Computed values

formula, space group, system, experiment, functional, remark, result
PbHg3SSe3, P3m1, -, -, PBEsol, -, atomic volume 30.1 Å³/atom
NiCoAl2, #123, -, -, HLE17, -, average DOS within approximately ±0.2 eV of the Fermi level 0.310 states/eV per atom; average Fermi velocity 6.751 10⁵ m/s; spin polarization near EF -1.50 %; maximum local spin moment 0.955 μB
Ge2SnSSe2, C2, C2 order with 56% unlike pairs, -, LAK, doubtful: it includes the strain energy of another functional's geometry, formation energy -0.17 eV per atom
VSnSe3Te, #8, on the lattice of VPtSe3Te, -, rev-vdW-DF2, -, magnetic moment per atom 0.17 μB/atom
ordered Ga0.5Al0.5As, #186, -, -, LDA, doubtful: it includes the strain energy of another functional's geometry, formation energy -0.17 eV per atom
Mn2Au5, C2/m, no spin, -, r2SCAN, -, unit-cell parameter c 6.001 angstrom; ρ_calc 16.10 g/cm3; average nearest-neighbor distance 2.488 angstrom
ZrNi8, #139, -, -, PBEsol, -, atomic volume 11.4 Å³/atom
ordered WS1.5Te0.5, -, freestanding sheet, -, HSEsol, doubtful, E_vac − E_VBM 6.25 eV
BaAuP, #119, on the lattice of SrAuP, -, PBEsol, -, bulk modulus B0 102 GPa
cubic SnTiO3, Pm-3m, started as Pmmm, -, PBEsol, doubtful, ε∞ (isotropic average) 9.558; directionally averaged long-wavelength refractive index 3.092
MnCoSi, Cm, -, MnCoSi (Pnma): volume = 12.34 Å³/atom (diffraction), SevenNet-l3i5 (machine-learned potential), not the ground state, atomic volume 10.9 Å³/atom
Ta3Au5, P4/mmm, -, -, rSCAN, -, average DOS within approximately ±0.2 eV of the Fermi level 0.638 states/eV per atom
wurtzite cadmium selenide, #186, -, formation enthalpy = -136 kJ/mol (hexagonal), SCAN+rVV10, -, formation energy -0.67 eV per atom
Hf2ZrMo3N6, #189, -, -, r2SCAN, -, atomic volume 11.0 Å³/atom
Sc4AsTeSe3, #2, P-1 order with 44% unlike pairs, -, HSE06, -, calculated bandgap 0.00 eV
GeSb4Se7, #164, +1.5% uniaxial strain along [1-100], -, vdW-DF2, -, calculated bandgap 0.21 eV
hcp nickel, #194, +3% uniaxial strain along [0001], -, PBEsol, -, average strain perpendicular to the loading direction -0.726 %
Sr2AuAl, #160, -, -, MS-PBEl, -, formation energy -0.50 eV per atom
Pb2Zn5S4Se3, #160, -, -, PET-MAD-S 1.6 (machine-learned potential), -, lowest Γ-point phonon frequency excluding acoustic modes (imaginary reported as negative) -29.45 cm⁻¹
Hf3RhMn2Al3, P-62m, -, -, r2SCAN, -, average DOS within approximately ±0.2 eV of the Fermi level 0.682 states/eV per atom; spin polarization near EF -10.50 %; GH 43.65 GPa; isotropic Young's modulus in the Voigt–Reuss–Hill (VRH) scheme 117.1 GPa; elastic stiffness c11 187.1 GPa; elastic stiffness c12 72.36 GPa
LiCdInSe3, #8, "+3% biaxial strain in the (010) plane, other dimensions held", -, PBEsol+D3(BJ), doubtful, direction-averaged hole mass mh (harmonic mean) 0.423 m0
TaPt4Ni4, #139, -, -, PBEsol, -, magnetic moment per atom 0.12 μB/atom
B2 rhodium aluminide, #221, -2% biaxial strain in the (110) plane, -, PBEsol, -, atomic volume 12.9 Å³/atom
CdAl4Sb4Se, #160, -, -, r2SCAN, -, direction-averaged hole mass mh (harmonic mean) 0.227 m0
C8H20Cu2I2N4S4, #2, -, -, HSE06+D3, -, calculated bandgap 3.31 eV
La3CuO6, #10, -, -, vdW-DF2, -, atomic volume 16.1 Å³/atom
Pt3Cu2, #166, -, -, HSE06, -, formation energy -0.19 eV per atom
C26H34N4, #2, at 1 GPa, -, HSE06+D3, -, a-axis lattice constant 5.078 angstrom; cell parameter along the b axis 8.021 angstrom; unit-cell parameter c 12.08 angstrom; ρ_calc 1.382 g/cm3; average nearest-neighbor distance 1.142 angstrom; minimum distance from H to its nearest neighbors 1.078 angstrom
FeRh4AuGa2, #123, -, -, r2SCAN, -, magnetic moment per atom 0.62 μB/atom
BeAg2GeS4, I-42m, -, -, PET-MAD-S 1.6 (machine-learned potential), -, elastic stiffness c44 29.81 GPa; Hill-averaged Poisson ratio 0.322; longitudinal wave velocity of the polycrystalline aggregate 4.757 km s⁻¹; polycrystalline transverse sound velocity 2.437 km s⁻¹; Debye characteristic temperature from elastic data 300.6 K
ordered Mg0.8Hg0.2S, #166, -, -, r2SCAN, -, atomic volume 18.3 Å³/atom
NbSi3C4, #160, -, -, r2SCAN, -, average DOS within approximately ±0.2 eV of the Fermi level 0.347 states/eV per atom